Zr2AuCu (P4/mmm) was studied in HISS+SOC (remark: doubtful: it relaxed to a cell whose proportions differ from the given one's by over 8%), where its computed band gap E_g equals 0.0 eV.
Within DFT-r2SCAN, MgHgSe2 (I-42d, No. 122) (uniaxial [001] strain of -1%) is found to have a softest optical mode frequency at q = 0 (negative if unstable) of 28.07 cm⁻¹.
Ti2GeAsTe2 (P-4m2) was studied in DFT (LDA), where its volume per atom equals 20 Å³/atom.
Measurements on AgTlTe (Pnma) find a volume of 27.44 Å³/atom (diffraction). Within DFT-PBEsol, AgTlTe (Pnma, No. 62) is found to have a volume per atom of 27 Å³/atom.
Within DFT-PBEsol, BaCa2LaIr (P4/mmm, No. 123) (remark: without LO-TO splitting) is found to have a highest optical phonon frequency at Γ of 204 cm⁻¹.
Within DFT-HSE06, Fe2CrCSn (P4/mmm, No. 123) (under uniaxial strain of +3% in the [001] direction, other dimensions fixed) (remark: doubtful; without LO-TO splitting) is found to have a highest optical phonon frequency at Γ of 590 cm⁻¹.
Cd2Mg2STe3 (Pmm2, No. 25) was studied in DFT (LDA), where its volume per atom equals 31 Å³/atom.
Within DFT-PBEsol, K2CuF2Br2 (C2/m) is found to have a volume per atom of 22 Å³/atom.
V3Si2Ge4 (C2, No. 5) was studied in DFT-PBEsol, where its N(E) within ~0.4 eV of E_F equals 0.502 states/eV per atom, its Hill shear modulus equals 128.2 GPa, its polycrystalline Young's modulus (Hill) equals 304.2 GPa, its Γ-point frequency of the computational cell's topmost phonon branch equals 360.1 cm⁻¹, its E_mix (ref. VGe2 and VSi2, both P6222) equals 25.28 meV/atom and its ν (Hill average) equals 0.187.
Within BLYP, LiHfCu4 (F-43m, No. 216) is found to have a formation energy from the elements of -0.1 eV/atom.
Pd2PtAl (P4/mmm, No. 123) was studied in r²SCAN+SOC, where its volume per atom equals 15 Å³/atom.
Within PBEsol+DMFT, MgRuAs (P4/nmm) is found to have a max. long-lived d moment (PM state) of 0.090 Bohr magnetons, a largest equal-time local magnetic moment of any d shell of 1.409 Bohr magnetons and a quasiparticle mass enhancement of 1.090.